Computed values

Formula & Space group & Case & Functional & V/N [Å³ per atom] & lab value \\
\hline
fluorite-type PtGa$_{2}$ & Fm-3m, cubic & +0.8% biaxial strain in the (001) plane & SevenNet-0 (machine-learned potential) & 18.0 & unstrained PtGa2 (Fm-3m): volume 17.21 Å³/atom (diffraction) \\
Nb$_{2}$CoCuSn$_{2}$ & P3m1, trigonal & - & DFT (PBE) & 17.5 & - \\
Mg$_{3}$Cd$_{2}$Zn$_{3}$Te$_{8}$ & Cmm2, orthorhombic & - & DFT (PBEsol) & 31.4 & - \\
CsSnBrI$_{2}$ perovskite & P4/mmm, tetragonal & - & DFT (r2SCAN) & 45.7 & - \\
BiCoO2S & Pmm2 & at 3 GPa & rev-vdW-DF2 & 14.3 & - \\
LiPdGa$_{2}$ & Fm-3m, cubic & - & DFT (LDA) & 13.6 & volume 13.87 Å³/atom (diffraction) \\
MgScSe$_{2}$I & I-4m2, tetragonal & at 4.5 GPa & DFT (PBEsol) & 26.4 & - \\
Ga$_{2}$TeSe & R3m, rhombohedral & - & r²SCAN+D3(BJ) & 27.3 & - \\
WRe & Cmmm & +2% biaxial strain in the (100) plane & DFT (PBE) & 15.9 & - \\
lutetium nitride (LuN) & Fm-3m, cubic & - & DFT (PBEsol) & 13.0 & volume 13.53 Å³/atom (diffraction) \\
hcp Mg & P63/mmc & +1.5% biaxial strain in the (10-10) plane & DFT (PBE) & 23.2 & unstrained Mg (P63/mmc): volume 23.79 Å³/atom (diffraction) \\
In2O3 & P-3m1 & - & vdW-DF-C09 & 12.5 & In2O3 (R-3c): volume 12.61 Å³/atom (diffraction) \\
tetragonal CsAuCl$_{3}$ perovskite & - & +2.4% uniaxial strain along [001] & DFT (PBEsol) & 29.6 & unstrained CsAuCl3 (I4/mmm): volume 30.49 Å³/atom (diffraction) \\
CSi$_{5}$N$_{8}$ & I-4, tetragonal & -1% uniaxial strain along [001] & GFN1-xTB (tight binding) & 9.4 & - \\
Ta2VNbO10 & Amm2 & - & MACE-MPA-0 (machine-learned potential) & 17.0 & - \\
In$_{3}$AlSb$_{2}$As$_{2}$ & C2, monoclinic & -1.6% biaxial strain in the (100) plane & DFT (r2SCAN) & 29.6 & - \\